Calculated properties

Cu (copper) by SCAN => volume 11.3 Å³ per atom [observed: volume = 11.81 Å³/atom (diffraction)]
RuPdGe2 in Pmn21, -0.75% (100) biaxial strain by r2SCAN => volume 15.2 Å³ per atom
Cd3Sn2Se2Te3 in I4mm, at 2 GPa by LDA => volume 25.4 Å³ per atom
Co2NBr in P3m1 by PBE (remark: doubtful) => volume 14.7 Å³ per atom
NbP (niobium phosphide) in I41md by PBE => volume 16.0 Å³ per atom
Ti (titanium) in Im-3m by rev-vdW-DF2 => volume 16.9 Å³ per atom [observed: volume = 17.68 Å³/atom (298 K, diffraction)]
ordered InGa0.5Al0.5S3 in P-6m2, under 2 GPa pressure by PBEsol => volume 20.2 Å³ per atom
Co3Mn in Pm-3m, +0.5% (001) biaxial strain by PBEsol (remark: doubtful) => volume 10.1 Å³ per atom
FeCo7 in Cmm2, +1% [010] uniaxial strain by EAM (force field) => volume 11.2 Å³ per atom
PtNi3GeSi3 in Pm, -1.2% (010) biaxial strain by PBEsol => volume 12.8 Å³ per atom
cubic potassium cadmium fluoride in Pm-3m, under 12 GPa pressure by SevenNet-l3i5+D3(BJ) (machine-learned potential) => volume 15.2 Å³ per atom [observed: KCdF3 (Pnma) at ambient pressure: volume = 16.13 Å³/atom (diffraction)]
Sc3B5N8 in P3m1 by PBE+D3(BJ) => volume 10.4 Å³ per atom
ZrOS in P213, +2.25% biaxial strain in the (001) plane by PBEsol => volume 15.6 Å³ per atom [observed: unstrained ZrOS (P213): volume = 15.40 Å³/atom (diffraction)]
ordered AlP0.5As0.5 in P3m1 by r2SCAN => volume 21.7 Å³ per atom
zinc-blende ZnS in F-43m, +0.5% (111) biaxial strain by MS2 => volume 19.7 Å³ per atom [observed: unstrained ZnS (F-43m): volume = 20.51 Å³/atom (diffraction)]
ordered Zr0.25Ti0.75O2 in Cmmm by rigid-ion Morse (force field) => volume 11.0 Å³ per atom